Calculated properties

1. tetragonal Zn₂SnSe₄ in I4̄, no. 82: r2SCAN+D3(BJ) (remark: doubtful) total (electronic + ionic) dielectric constant 10.4
2. Rb2SiF2Cl4 in C2/m: DFT (PBEsol) total (electronic + ionic) dielectric constant 6.0
3. rhombohedral NaSrCaInBr₆ in R3, no. 146: r2SCAN meta-GGA total (electronic + ionic) dielectric constant 8.8
4. orthorhombic Y₂InTaO₇ in Ama2, no. 40: DFT (PBEsol) total (electronic + ionic) dielectric constant 40.1
5. orthorhombic K₂PdSe₂ in Immm, no. 71: r2SCAN meta-GGA total (electronic + ionic) dielectric constant 9.4
6. rhombohedral BaGeO₃ in R3̄, no. 148: r2SCAN meta-GGA total (electronic + ionic) dielectric constant 14.4
7. Ba4Se3Te in I4/mmm, +1% uniaxial strain along [110]: r2SCAN meta-GGA total (electronic + ionic) dielectric constant 13.2
8. SnSi4O9 in C2: DFT (PBEsol) total (electronic + ionic) dielectric constant 15.3
9. rhombohedral BaSb₂Al₂O₇ in R32, no. 155, -1.2% strain applied along the [112̄0] axis: r2SCAN meta-GGA total (electronic + ionic) dielectric constant 8.1
10. triclinic CsKH₂O₂ in P1, no. 1: DFT (PBEsol) (remark: doubtful: it relaxed to a cell whose proportions differ from the given one's by over 8%) total (electronic + ionic) dielectric constant 9.4
11. orthorhombic KAlSeTe in I2₁2₁2₁, no. 24, +3.6% strain applied along the [010] axis: r2SCAN meta-GGA total (electronic + ionic) dielectric constant 9.5
12. Mg2SnGeAs4 in I-4: r2SCAN meta-GGA (remark: doubtful) total (electronic + ionic) dielectric constant 12.2
13. tetragonal BeCd₃Te₄ in I4̄2m, no. 121: DFT (PBEsol) (remark: doubtful) total (electronic + ionic) dielectric constant 11.4
14. ZrMo2O8 in Pmn21, +2% uniaxial strain along [010]: r2SCAN meta-GGA total (electronic + ionic) dielectric constant 11.5
15. zinc-blende BeSe in F-43m, +1% biaxial strain in the (001) plane, other dimensions held: DFT (PBEsol) total (electronic + ionic) dielectric constant 7.8
16. Na2HgS2 in I4/mmm, on the lattice of Na2HgSe2: N12 total (electronic + ionic) dielectric constant 9.9
17. rutile GeO2 in P42/mnm, +4.5% shear strain between [001] and [110]: SOGGA11 total (electronic + ionic) dielectric constant 14.8 [measured: unstrained GeO2 (P42/mnm): static permittivity 14.5 (single crystal, in the basal plane, infrared reflectance)]
18. tetragonal HfZr₂SiO₈ in I4̄2m, no. 121, P = 10 GPa: DFT (PBEsol) total (electronic + ionic) dielectric constant 20.4
19. rhombohedral Cs₃Ag₃As₂ in R3̄m, no. 166, in the unit cell of Cs₃Ag₃P₂: r2SCAN meta-GGA total (electronic + ionic) dielectric constant 10.6
20. tetragonal InBN₂ in P4̄m2, no. 115, P = 4.5 GPa: DFT (PBEsol) (remark: doubtful) total (electronic + ionic) dielectric constant 16.9
21. CsScTe2 in P63/mmc: r2SCAN+D3(BJ) total (electronic + ionic) dielectric constant 13.5
22. wurtzite-derived Zn₂PN₃, -1% equibiaxial strain in (010): DFT (PBEsol) total (electronic + ionic) dielectric constant 10.6
23. CaMg5Se6 in C2/m, at 4 GPa: r2SCAN meta-GGA total (electronic + ionic) dielectric constant 14.1
24. cubic Na₂PdH₆ in Fm3̄m, no. 225: r2SCAN meta-GGA total (electronic + ionic) dielectric constant 7.0
25. γ-Ge3N4 in Fd-3m, +3% uniaxial strain along [111]: r2SCAN meta-GGA total (electronic + ionic) dielectric constant 15.5 [measured: Ge3N4 (phase not stated): static permittivity 6.5 (film)]
26. GaAlP2 in Cm: r2SCAN meta-GGA total (electronic + ionic) dielectric constant 10.4
27. monoclinic ZrSi₂O₆ in C2/m, no. 12: DFT (PBEsol) total (electronic + ionic) dielectric constant 33.5
28. Bi2GaO4F in C2/m: r2SCAN meta-GGA total (electronic + ionic) dielectric constant 91.8
29. monoclinic AlGaV₂O₈ in Cm, no. 8: DFT (PBEsol) total (electronic + ionic) dielectric constant 31.1
30. monoclinic MgCd₂Se₃ in Cc, no. 9: DFT (PBEsol) (remark: doubtful) total (electronic + ionic) dielectric constant 9.5
31. CaSiO3 in P212121: r2SCAN meta-GGA total (electronic + ionic) dielectric constant 8.0 [measured: CaSiO3 (wollastonite, P-1): static permittivity 6.2]
32. tetragonal BaAg₂Cl₈ in I422, no. 97: r2SCAN meta-GGA (remark: doubtful) total (electronic + ionic) dielectric constant 6.4